First-principles data

According to DFT (r2SCAN), MnLa₂ZnO₆ (R3̄) has a theoretical energy band gap of 2.38 eV.

According to DFT (PBEsol), Al₆ScBAs₈ (P3m1) has a ΔHf of -0.32 eV/atom.

According to DFT (PBEsol), Zn6GaAl (Amm2) has an average DOS within approximately ±0.4 eV of the Fermi level of 0.287 states/eV per atom and an energy difference ΔE with respect to the P4/mmm ordered configuration of -0.547 meV per atom.

At the DFT (PBEsol) level, ordered Sn₀.₇₅Ge₀.₂₅Te (P2/c) (uniaxial strain ε = +1.5% along [001]) shows a spectral reflectance at 589 nm of 76.86 %, an optical constant n at 589 nm of 2.822, a k at 589 nm of 5.845, an optical constant n at 193 nm of 1.427 and a k at 193 nm of 2.109.

At the PET-OMat-S (machine-learned potential) level, FeMn₃Nb₄ (Pmmm) ((010) biaxial strain, ε = -0.8%) shows a strain energy per atom of 1.840 meV per atom and a mean in-plane stress (negative in compression) of -2.520 GPa.

At the rVV10 level, carbon dioxide (P4₂/mnm) (1 GPa) (remark: without LO-TO splitting) shows an ω_max(Γ) of 2307 cm^-1. In experiments on CO2 (alpha-CO2 (cubic), Pa-3), the highest zone-centre phonon is 2344 cm⁻¹ (film, 65 K, infrared transmission spectroscopy).

According to TPSS, Bi₂Tl (P6/mmm) has an average volume per atom of 31.7 Å3/atom.

According to DFT (r2SCAN), LuSr₂SbO₆ (C2/m) has a crystallographic density Dx of 6.823 g/cc, an average nearest-neighbor distance of 2.115 Å, a length of lattice vector a of 10.00 Å, a lattice parameter b of 5.799 Å, a lattice constant c of 5.836 Å and an angle β between the conventional lattice vectors a and c of 125.2 °. Experiment gives LuSr2SbO6 (cubic, Fm-3m) a density of 6.9 g/cm³.

According to vdW-DF, C₅H₅BO₄ (P2₁/c) ((001) biaxial strain, ε = +2.4%) has a theoretical energy band gap of 2.60 eV.

According to WC, PbSn5S6 (C2/m) has a ΔHf of -0.62 eV/atom.

According to HISS, Rh2Cu3Pt3 (C222) (on the lattice of Rh2Ir3Pt3) has an average DOS within approximately ±0.2 eV of the Fermi level of 0.594 states/eV per atom.

According to r2SCAN+rVV10, SiBi₄Te₇ (P3̄m1) (4 GPa) has a length of lattice vector a of 4.241 Å, a lattice constant c of 23.36 Å, a crystallographic density Dx of 8.019 g/cc, an average nearest-neighbor distance of 2.998 Å, a d_min(Si–first shell) of 2.882 Å and a distance from silicon to the furthest atom in its first coordination sphere of 2.882 Å.

According to hybrid DFT (HSE06), Fe₃LaSr₂O₉ (P3̄m1) ((0001) biaxial strain, ε = -0.5%) has a highest spin moment of any atom of 3.893 Bohr magnetons. Measurements on unstrained Fe3LaSr2O9 (P-3c1) find an ordered moment of 3.28 μB (for Fe, 5 K, neutron powder diffraction).

According to MACE-MPA-0 (machine-learned potential), RhGa2Al6 (P-62m) has an average volume per atom of 16.3 Å3/atom.

At the PET-OMat-S (machine-learned potential) level, GaV₃C (Pm3̄m) (with the lattice vectors of Ti₃GaC) shows a Hill shear modulus of 24.06 GPa, a Hill Young's modulus EH of 67.80 GPa, a C11 of 184.7 GPa, a C12 of 93.78 GPa, a C44 of 15.26 GPa and a νH of 0.409.

At the DFT (r2SCAN) level, Sr2CuSb (Fm-3m) shows a ΔHf of -0.63 eV/atom.